{"compound": "Al1 Co4 Ge1 Mn2", "space_group": "P4/mmm", "method": "DFT (PBEsol)", "N(E) within ~0.2 eV of EF [states/eV per atom]": 0.403, "spin polarization around the Fermi energy [%]": 93.84, "maximum local spin moment [μ_B]": 2.806}
{"compound": "C1 N1 Nb1 W1", "space_group": "P3m1", "system": "under 6 GPa", "method": "DFT (PBEsol)", "N(E) within ~0.2 eV of EF [states/eV per atom]": 0.449}
{"compound": "Hf1 Ni1", "space_group": "R-3m", "method": "DFT (PBEsol)", "N(E) within ~0.2 eV of EF [states/eV per atom]": 0.670, "mean Fermi speed [10⁵ m/s]": 4.554, "ΔE relative to P31m [meV per atom]": 276.6}
{"compound": "NbCr3Al2C2", "space_group": "P3m1", "method": "DFT (PBEsol)", "N(E) within ~0.2 eV of EF [states/eV per atom]": 0.718, "GH [GPa]": 134.7, "VRH Young's modulus [GPa]": 327.8, "c11 [GPa]": 363.4, "c12 [GPa]": 90.99, "c13 [GPa]": 120.0}
{"compound": "ZrCrPt6", "space_group": "P4/mmm", "system": "on the lattice of VCrPt6", "method": "r2SCAN meta-GGA", "N(E) within ~0.2 eV of EF [states/eV per atom]": 0.819, "spin polarization around the Fermi energy [%]": 39.78, "maximum local spin moment [μ_B]": 3.365}
{"compound": "Ca1 N5 Zr4", "space_group": "I4/m", "method": "DFT (PBEsol)", "N(E) within ~0.2 eV of EF [states/eV per atom]": 0.257}
{"compound": "UCoGa5", "space_group": "P4/mmm", "system": "+1.5% biaxial strain in the (001) plane, other dimensions held", "method": "DFT-LDA", "N(E) within ~0.2 eV of EF [states/eV per atom]": 0.642, "E_strain [meV per atom]": 6.558, "average in-plane stress (σxx + σyy)/2 (tensile > 0) [GPa]": 4.181}
{"compound": "In1 Ni3", "space_group": "Pm-3m", "method": "DFT (PBEsol)", "N(E) within ~0.2 eV of EF [states/eV per atom]": 1.036, "mean Fermi speed [10⁵ m/s]": 2.311, "spin polarization around the Fermi energy [%]": -46.15, "maximum local spin moment [μ_B]": 0.256}
{"compound": "Ag2 In1 La4 Rh1", "space_group": "R-3m", "method": "OFR2", "N(E) within ~0.2 eV of EF [states/eV per atom]": 0.716}
{"compound": "Pb1 Se1", "space_group": "Pm-3m", "system": "under 4 GPa", "method": "DFT-LDA", "remark": "doubtful", "N(E) within ~0.2 eV of EF [states/eV per atom]": 0.529}
{"compound": "NbMo5N3", "space_group": "P3m1", "method": "mBEEF", "N(E) within ~0.2 eV of EF [states/eV per atom]": 0.541}
{"compound": "beta-W", "method": "vdW-DF2", "N(E) within ~0.2 eV of EF [states/eV per atom]": 0.386}
{"compound": "Np", "space_group": "Im-3m", "method": "LDA (VWN)", "N(E) within ~0.2 eV of EF [states/eV per atom]": 3.316, "mean Fermi speed [10⁵ m/s]": 2.956}
{"compound": "Hf3 S2 Se2 Te2", "space_group": "P3m1", "method": "MS2", "N(E) within ~0.2 eV of EF [states/eV per atom]": 0.215}
{"compound": "Cr3 Mo5", "space_group": "Cmmm", "method": "TASK", "N(E) within ~0.2 eV of EF [states/eV per atom]": 0.558}
{"compound": "Al1 Cu1 V1", "space_group": "P4/nmm", "method": "DFT (PBEsol)", "N(E) within ~0.2 eV of EF [states/eV per atom]": 0.542}
{"compound": "As5 B1 Ga3 In1", "space_group": "R3m", "method": "DFT (PBEsol)", "N(E) within ~0.2 eV of EF [states/eV per atom]": 0.035}
{"compound": "Au2 Pd1 Y4 Zn1", "space_group": "R-3m", "system": "keeping the Y4PdCu2Zn lattice", "method": "DFT (PBEsol)", "N(E) within ~0.2 eV of EF [states/eV per atom]": 0.605, "GH [GPa]": 38.69, "VRH Young's modulus [GPa]": 104.2, "c11 [GPa]": 168.8, "c12 [GPa]": 90.15, "c13 [GPa]": 79.98}
{"compound": "As2 Cd1 Cu2 Sr1", "space_group": "P-3m1", "method": "DFT (PBEsol)", "N(E) within ~0.2 eV of EF [states/eV per atom]": 0.127}
{"compound": "Pt1 Si2 Ti1", "space_group": "Pmmm", "system": "-3% [010] uniaxial strain", "method": "DFT (PBEsol)", "N(E) within ~0.2 eV of EF [states/eV per atom]": 0.538, "mean Fermi speed [10⁵ m/s]": 4.753, "E_strain [meV per atom]": 1.816, "uniaxial stress (tension positive) [GPa]": -1.170}
{"compound": "Co1 Ni2 Zn1", "space_group": "P4/mmm", "method": "r2SCAN meta-GGA", "N(E) within ~0.2 eV of EF [states/eV per atom]": 0.658, "mean Fermi speed [10⁵ m/s]": 3.742, "spin polarization around the Fermi energy [%]": -56.90, "maximum local spin moment [μ_B]": 2.020}
{"compound": "BaCdBiBr", "space_group": "P4/nmm", "method": "TASK", "N(E) within ~0.2 eV of EF [states/eV per atom]": 0.096}
{"compound": "Pd5 Re1", "space_group": "Cmmm", "system": "+2.4% equibiaxial strain in (001), other strain components zero", "method": "optPBE-vdW", "N(E) within ~0.2 eV of EF [states/eV per atom]": 1.040, "E_strain [meV per atom]": 21.24, "average in-plane stress (σxx + σyy)/2 (tensile > 0) [GPa]": 8.623}
{"compound": "Cu4 In1 Zr1", "space_group": "F-43m", "method": "revTPSS", "N(E) within ~0.2 eV of EF [states/eV per atom]": 0.625}
{"compound": "Bi2 Ge1 Hg1", "space_group": "I-42d", "system": "-0.8% [110] uniaxial strain", "method": "mBEEF", "N(E) within ~0.2 eV of EF [states/eV per atom]": 0.176}
{"compound": "Ga3 Ti2 Zn1", "space_group": "Cmmm", "method": "DFT (PBEsol)", "N(E) within ~0.2 eV of EF [states/eV per atom]": 0.441, "GH [GPa]": 78.75, "VRH Young's modulus [GPa]": 194.0, "Voigt-Reuss-Hill Poisson ratio ν_VRH": 0.232, "longitudinal wave speed cL in a polycrystal [km s⁻¹]": 5.727, "vt (polycrystal) [km s⁻¹]": 3.384}
{"compound": "Ag5 Sr1 Y4", "space_group": "P4/mmm", "method": "r2SCAN meta-GGA", "remark": "doubtful", "N(E) within ~0.2 eV of EF [states/eV per atom]": 0.648}
{"compound": "Co4 Cr3 Sn2", "space_group": "P-3m1", "method": "HSE06 hybrid DFT", "remark": "not the ground state", "N(E) within ~0.2 eV of EF [states/eV per atom]": 0.293, "spin polarization around the Fermi energy [%]": 51.26, "maximum local spin moment [μ_B]": 3.579}
{"compound": "B1 Mg2 Pd6", "space_group": "Fm-3m", "method": "DFT-LDA", "N(E) within ~0.2 eV of EF [states/eV per atom]": 0.323}
{"compound": "Re2 S4 Te2 V1", "space_group": "P3m1", "method": "rev-vdW-DF2", "N(E) within ~0.2 eV of EF [states/eV per atom]": 0.778, "spin polarization around the Fermi energy [%]": -11.07, "maximum local spin moment [μ_B]": 0.671}
{"compound": "Cu1 Ni2 Te6", "space_group": "C2/m", "method": "DFT-LDA", "N(E) within ~0.2 eV of EF [states/eV per atom]": 0.581}
{"compound": "hexagonal FeGe", "system": "+2.4% [11-20] uniaxial strain", "method": "DFT (PBEsol)", "N(E) within ~0.2 eV of EF [states/eV per atom]": 0.847, "spin polarization around the Fermi energy [%]": -58.02, "maximum local spin moment [μ_B]": 1.481, "E_strain [meV per atom]": 5.189, "uniaxial stress (tension positive) [GPa]": 4.540, "experiment": "unstrained FeGe (P6/mmm): ordered moment 1.6 μB (single crystal, for Fe, 4.2 K, single-crystal neutron diffraction)"}